First-principles data

formula, symmetry, system, measured, functional, remark, result
AlInO3, R3m, -, -, PBE, -, volume 11 Å³/atom
RhCo5Al6, P4/mmm, -, -, r2SCAN, -, volume 12 Å³/atom
inverse perovskite Ca3OSn, -, biaxially strained by -1.5% in the (001) plane, -, PBE, -, "energy relative to the unstrained cell 3.784 meV/atom; mean in-plane stress, positive in tension -1.895 GPa"
SSe2TeTi2, Cm, -, -, PBE+D3(BJ), -, volume 21 Å³/atom
NbOS5TaTl2, Pmmm, under 2 GPa, -, PBEsol, -, volume 20 Å³/atom
CdZnO2, P-6m2, -, -, PBE, -, energy of formation -1.1 eV/atom
O4SiSn, Cmmm, biaxially strained by -1.5% in the (010) plane, -, PBEsol, -, volume 10 Å³/atom
HfNbS4, I-4m2, under 5 GPa, -, PBEsol, -, lattice constant a 4.861 Å; lattice constant c 9.509 Å; density 5.907 g/cm³; mean distance to the nearest neighbour 2.433 Å; mean distance from the Nb site to its 6 nearest neighbours 2.444 Å
LaRh3B, Pm-3m, +2.25% uniaxial strain along [001], -, PBE, -, density of states within about 0.2 eV of the Fermi level 0.728 states/eV per atom
Al5P3As2, I-4m2, -, -, mBJ, doubtful, mean electron mass 0.43 m_e
GeO8SiSn2, P2/m, biaxially strained by +3% in the (001) plane, -, revPBE+D3(BJ), -, volume 11 Å³/atom
MoSSe, P-6m2, under +6.75% shear between [11-20] and [1-100], -, r2SCAN+rVV10, -, hole mass (harmonic mean over directions) 0.806 m_e; energy relative to the unstrained cell 21.31 meV/atom; shear stress 5.190 GPa
BrCd4PTe2, Pmm2, -, -, PBEsol, -, theoretical smallest direct gap 0.307 eV
HgSeTe7Zn7, Pm, +2% [001] uniaxial strain, -, PET-OMat-S (machine-learned potential), -, "energy relative to the unstrained cell 2.709 meV/atom; uniaxial stress, positive in tension 1.464 GPa"
sodium hexafluorogallate (Na3GaF6), Fm-3m, -, -, PET-OMat-S (machine-learned potential), -, volume 14 Å³/atom
O3-NaVS2, R-3m, -, -, LDA, not the ground state, density of states within about 0.2 eV of the Fermi level 1.116 states/eV per atom; mean Fermi velocity 0.953 10⁵ m/s; spin polarisation near the Fermi level 85.96 %; largest spin moment on one atom 1.692 μB
HfS4V, P-6m2, ferromagnetic (10-10) planes stacked antiferromagnetically, -, vdW-DF-C09, doubtful: it includes the strain energy of another functional's geometry, energy relative to the ferromagnetic start 28.52 meV per V atom
AgCs5Te3, P-62m, -, -, PET-OMat-S (machine-learned potential), -, energy of formation -0.9 eV/atom
Al6As3P2Sb, Cm, +1.6% [001] uniaxial strain, -, PBE, -, lattice constant a 6.984 Å; lattice constant b 12.10 Å; lattice constant c 6.756 Å; density 3.318 g/cm³; mean distance to the nearest neighbour 2.456 Å; shortest distance from P to its first shell of neighbours 2.422 Å
orthorhombic tridymite (SiO2), C2221, -, "SiO2 (amorphous, fused silica): shear modulus 31.2 GPa (listed as c44 of the isotropic solid); SiO2 (amorphous, vitreous): Young's modulus 73 GPa (298 K)", r2SCAN, -, shear modulus (Hill average) 27.64 GPa; Young's modulus (Hill average) 57.15 GPa
CoCuGe2, Pmn2_1, "(100) in-plane biaxial strain of +1%, no out-of-plane cell relaxation", -, PW91, -, density of states within about 0.2 eV of the Fermi level 0.405 states/eV per atom
hexagonal close-packed sodium, -, -, "volume 37.81 Å³/atom (5 K, diffraction)", PET-MAD-S 1.6 (machine-learned potential), -, volume 38 Å³/atom
HgTe, P3221, -, -, r2SCAN, doubtful, lattice constant a 4.673 Å
HfO8Ti2V, Cmmm, -, -, r2SCAN, doubtful: it includes the strain energy of another functional's geometry, energy of formation -3.3 eV/atom
AgTa, Cmmm, -, -, MACE-MPA-0 (machine-learned potential), -, energy of formation 0.4 eV/atom
Mn3Sn2Zr3, P-6m2, in the Ti3Mn3Sn2 lattice, -, PBE, -, mean distance to the nearest neighbour 2.766 Å; mean distance from the Zr site to its 12 nearest neighbours 2.837 Å
tetrairon nitride (Fe4N), P-43m, -, volume 10.89 Å³/atom (diffraction), PBE, -, volume 11 Å³/atom
C5Ta3W2, R-3m, -, -, PBEsol, -, lattice constant a 3.114 Å; lattice constant c 38.16 Å; density 15.09 g/cm³; mean distance to the nearest neighbour 2.192 Å; shortest distance from C to its first shell of neighbours 2.160 Å; longest distance from C to its first shell of neighbours 2.219 Å
CoIr2NiSi4, Pm, at 12 GPa, -, PBE, -, theoretical band gap 0.0 eV
GaGeS4Sb, I-4m2, -, -, MACE-MPA-0 (machine-learned potential), -, energy of formation -0.2 eV/atom
Ga2LaO6Sc, I-42m, -, -, PBEsol, -, energy of formation -2.6 eV/atom
C4Nb2TaTi, P2/m, +1.5% [100] uniaxial strain, -, LAK, -, density of states within about 0.2 eV of the Fermi level 0.329 states/eV per atom